Calculated properties

ordered Ge0.25Si0.75 (P-4m2) / Tersoff (force field) (remark: without LO-TO splitting) / top zone-centre optical mode 518 cm^-1; vs experiment: Ge0.25Si0.75 (diamond-type random alloy, Fd-3m): highest zone-centre phonon = 502 cm⁻¹ (film, 300 K, Raman scattering)
Ge3Si2Sn (Imm2), biaxially strained by +2.4% in the (001) plane / PBEsol (remark: without LO-TO splitting) / top zone-centre optical mode 382 cm^-1
AgBP2S6, two-dimensional crystal, strained +1.5% along both in-plane axes / PBE (remark: without LO-TO splitting) / top zone-centre optical mode 648 cm^-1
BFe3 (Cmcm) / PET-OMat-S (machine-learned potential) (remark: without LO-TO splitting) / top zone-centre optical mode 586 cm^-1
CoCu4Ni2Pt (P4mm) / PET-OMat-S (machine-learned potential) (remark: without LO-TO splitting) / top zone-centre optical mode 262 cm^-1
Br2PPbSc (P-6m2) / LDA (remark: without LO-TO splitting) / top zone-centre optical mode 406 cm^-1
BInN2 (P3m1) / PBEsol (remark: without LO-TO splitting) / top zone-centre optical mode 1136 cm^-1
NbO3Sn (Pm-3m) / PBEsol (remark: without LO-TO splitting) / top zone-centre optical mode 558 cm^-1
Au2Pb (Fd-3m) / PET-OMAD-S (machine-learned potential) (remark: without LO-TO splitting) / top zone-centre optical mode 177 cm^-1
O4TiV (I-4m2) / SevenNet-0 (machine-learned potential) (remark: without LO-TO splitting) / top zone-centre optical mode 482 cm^-1
Hf2ZrTiO8 (C222), +1.5% biaxial strain in the (001) plane, other dimensions held / r2SCAN (remark: without LO-TO splitting) / top zone-centre optical mode 803 cm^-1
α-CuInSe2 / PBEsol (remark: without LO-TO splitting) / top zone-centre optical mode 211 cm^-1; vs experiment: highest zone-centre phonon = 212 cm⁻¹ (unpolarised far-infrared reflectivity)
Si2Ta (I4/mmm) / optB88-vdW (remark: without LO-TO splitting) / top zone-centre optical mode 333 cm^-1
MgNbO6Ta (P42nm), biaxially strained by +1.5% in the (001) plane / PBEsol (remark: without LO-TO splitting) / top zone-centre optical mode 845 cm^-1
TeZn (F-43m), biaxially strained by +1% in the (001) plane / PBE (remark: without LO-TO splitting) / top zone-centre optical mode 187 cm^-1; vs experiment: unstrained TeZn (zinc blende, F-43m): highest zone-centre phonon = 177 cm⁻¹ (single crystal, 300 K, off-resonance Raman)
Al2Ga5O12Y (R3) / GFN1-xTB (tight binding) (remark: without LO-TO splitting) / top zone-centre optical mode 623 cm^-1
lithium formate monohydrate (LiCH3O3) / r²SCAN+rVV10 (remark: without LO-TO splitting) / top zone-centre optical mode 3485 cm^-1
CoFe (P-6m2), biaxially strained by -1.5% in the (0001) plane / PBE (remark: without LO-TO splitting) / top zone-centre optical mode 302 cm^-1
BrISn, two-dimensional crystal, in the unit cell of PbBrI / PBEsol (remark: without LO-TO splitting) / top zone-centre optical mode 150 cm^-1
marcasite FeS2 (Pnnm) / PET-MAD-S 1.6+D3(BJ) (machine-learned potential) (remark: without LO-TO splitting) / top zone-centre optical mode 457 cm^-1; vs experiment: highest zone-centre phonon = 455 cm⁻¹ (Raman scattering)
CoFeNi2 (F-43m) / PET-OMat-S (machine-learned potential) (remark: without LO-TO splitting) / top zone-centre optical mode 250 cm^-1
hcp Ag (P63/mmc), under biaxial strain of +2.4% in the (10-10) plane, other dimensions fixed / PET-OMat-S (machine-learned potential) (remark: without LO-TO splitting) / top zone-centre optical mode 133 cm^-1
InS (P-6m2), under biaxial strain of +3% in the (0001) plane, other dimensions fixed / PET-MAD-S 1.6+D3(BJ) (machine-learned potential) (remark: without LO-TO splitting) / top zone-centre optical mode 279 cm^-1; vs experiment: unstrained InS (Pnnm): highest zone-centre phonon = 317.6 cm⁻¹ (single crystal, 300 K, Raman scattering)
ordered InTe0.5Se0.5 (R3m) / PBE+D3 (remark: without LO-TO splitting) / top zone-centre optical mode 207 cm^-1